At the PBE+D3(BJ) level, Al2O8PSb (P222) shows a volume of 15.0 Å³ per atom.
According to PBE, BaSrGa8 (C2/m) has a volume of 22.7 Å³ per atom.
According to MACE-MPA-0 (machine-learned potential), β-AlGaO3 has a volume of 10.4 Å³ per atom.
According to WC, Ti (Fm-3m) has a volume of 16.7 Å³ per atom. When Ti (P63/mmc) is measured, the volume is 17.64 Å³/atom (diffraction).
At the MACE-MPA-0 (machine-learned potential) level, BaSrHfZrO6 (Pmmm) (+0.75% shear strain between [001] and [010]) (remark: doubtful: the cells may differ in a second way, such as a distortion that only some of them made, so their differences needn't come from the stated change) shows an energy relative to the unstrained cell of -2.476 meV/atom and a shear stress of 0.122 GPa.
According to RPBE, Pb2SbF (P4/mmm) (on the lattice of Ba2SbF) has a density of states within about 0.2 eV of the Fermi level of 0.256 states/eV per atom, a mean Fermi velocity of 3.706 10⁵ m/s, a shear modulus (Hill average) of 8.02 GPa, a Young's modulus (Hill average) of 20.26 GPa, an elastic constant C11 of 24.52 GPa and an elastic constant C12 of 20.17 GPa.
According to BLYP, Ag2Al3Co (P3m1) (collinear AFM, moments changing sign from one (10-10) plane to the next) (remark: doubtful: it includes the strain energy of another functional's geometry) has an energy relative to the ferromagnetic start of 61.85 meV per Co atom.
At the r2SCAN level, ordered AlAs0.5Sb0.5 (R3m) (remark: doubtful: it includes the strain energy of another functional's geometry) shows a formation energy of -0.39 eV per atom.
According to PBEsol, GaN3Sc2 (P-3m1) (uniaxial strain ∥ [11-20]: -1.6%) has a lowest optical phonon at the zone centre (negative if imaginary) of 101.0 cm⁻¹.
According to PBEsol, HfN3TiZr (P-3m1) (P-3m1 chemical order, 0% hetero-pairs) has a formation energy of -1.94 eV per atom.
According to rigid-ion Morse (force field), ordered Ge0.25Si0.75O2 (C2/m) ((010) biaxial strain, ε = +2.25%) has a volume of 8.9 Å³ per atom.
At the PBEsol level, Ga2S2Te (I41md) shows a volume of 25.5 Å³ per atom.
According to PBE+D3(BJ), ordered GaAs0.5Sb0.5 (P3m1) ((0001) biaxial strain, ε = +1%) has a volume of 26.3 Å³ per atom.
At the PBEsol+SOC level, AuCuHf4 (C2/m) ((001) biaxial strain, ε = -2%) shows a calculated band gap of 0.00 eV.
At the PBEsol level, In3Ni2 (P-3m1) (at p = 6 GPa) shows a change in volume of -4.696 %.
At the PBEsol level, Ti8C5 (R-3m) (+3% biaxial strain in the (0001) plane) shows a volume of 12.6 Å³ per atom.
According to PBEsol, Na3NbO8 (I-42m) ((001) biaxial strain, ε = +1%) has a calculated smallest direct gap of 2.629 eV.
At the PBE level, Pb2ZrTiO6 (R3m) (+1% biaxial strain in the (0001) plane, other dimensions held) (remark: doubtful) shows a mean electron effective mass of 1.49 electron masses.
At the PBE level, BiCu4In (P-6m2) shows a formation energy of 0.22 eV per atom.
According to PBEsol, a sheet of Sn3S2Te3Se (remark: doubtful) has an ionization potential of 5.50 eV.
According to HSE06@PBE, LiAlSn2P4 (I-4) has a calculated band gap of 1.83 eV.
According to PBE, Ba4Cu2O3Se3 (Cm) has a hole mass (harmonic mean over directions) of 0.339 m_e.
According to PBEsol, defect chalcopyrite zinc indium telluride (at p = 6 GPa) (remark: doubtful) has a mean electron effective mass of 0.21 electron masses.
At the PBE+D3(BJ) level, P-gold(I) bromide (uniaxial [100] strain of -4.5%, laterally clamped) shows a lowest optical phonon at the zone centre (negative if imaginary) of 22.99 cm⁻¹.